Simulation summary

Task: estimate the r2SCAN meta-GGA result for Ca6HfO8 (Fm-3m).
Answer: static dielectric constant 12.4

Task: estimate the r2SCAN and HSE06 result for Ba2CuTaO6 (Fm-3m).
Answer: static dielectric constant 34.6

Task: estimate the r2SCAN and r2SCAN+rVV10 result for Cs2PtSb2 (Cmcm).
Answer: static dielectric constant 12.7

Task: estimate the r2SCAN and r2SCAN+rVV10 result for AsTeS2 (P1).
Answer: static dielectric constant 9.4

Task: estimate the r2SCAN+U and HSE06 result for Ca3Co2O6 (C2/c).
Answer: static dielectric constant 17.4

Task: estimate the r2SCAN meta-GGA result for MgS (magnesium sulfide) (R3m).
Answer: static dielectric constant 6.3
When MgS (rock salt, Fm-3m) is measured, the static permittivity is 11.

Q: What does r2SCAN+U give for TiTa3O6 (R-3)?
A: The static dielectric constant is 21.1.

Q: What does r2SCAN meta-GGA give for SrCuTeF (P4/nmm) (remark: has imaginary modes)?
A: The static dielectric constant is 12.4.

Q: What does r2SCAN meta-GGA give for BiO2 (bismuth dioxide) (C2/c)?
A: The static dielectric constant is 26.2.

Task: estimate the r2SCAN and r2SCAN+rVV10 result for Ba4Au2AsP (P2/m).
Answer: static dielectric constant 16.9

Q: What does r2SCAN and r2SCAN+rVV10 give for Ba2YGaS5 (Cmc21)?
A: The static dielectric constant is 11.8.

Q: What does r2SCAN and r2SCAN+rVV10 give for BaThBr6 (Pmma)?
A: The static dielectric constant is 10.5.

Q: What does r2SCAN meta-GGA give for AgInF4 (P21/c)?
A: The static dielectric constant is 12.9.

Q: What does r2SCAN and r2SCAN+rVV10 give for AgGaP2Se6 (P-31c)?
A: The static dielectric constant is 14.5.

Q: What does r2SCAN meta-GGA give for Zr3Ni4Bi2Sb2 (I-42m)?
A: The static dielectric constant is 23.3.

Q: What does r2SCAN and r2SCAN+rVV10 give for Cs2LiInCl6 (R-3m)?
A: The static dielectric constant is 7.6.

Task: estimate the r2SCAN meta-GGA result for NiAs-type barium oxide.
Answer: static dielectric constant 23.4
When BaO (Fm-3m) is measured, the static permittivity is 32.8.

Q: What does r2SCAN meta-GGA give for orthorhombic calcium hafnate?
A: The static dielectric constant is 29.5.

Q: What does r2SCAN and r2SCAN+rVV10 give for Cu2Ga2Te3Se (C2)?
A: The static dielectric constant is 13.1.

Task: estimate the PBEsol+U result for Eu2MgSi2O7 (P-421m).
Answer: static dielectric constant 9.1

Q: What does r2SCAN and r2SCAN+rVV10 give for BiTaF8 (P21/m)?
A: The static dielectric constant is 12.4.

Q: What does r2SCAN and r2SCAN+rVV10 give for Bi2O2Se (bismuth oxyselenide) (C2/c)?
A: The static dielectric constant is 56.5.
When Bi2O2Se (I4/mmm) is measured, the static permittivity is 150 (along c).

Q: What does r2SCAN meta-GGA give for Ba2InF7 (P21/c)?
A: The static dielectric constant is 8.3.

Q: What does r2SCAN meta-GGA give for Sr2La2MgTi3O12 (P1)?
A: The static dielectric constant is 111.0.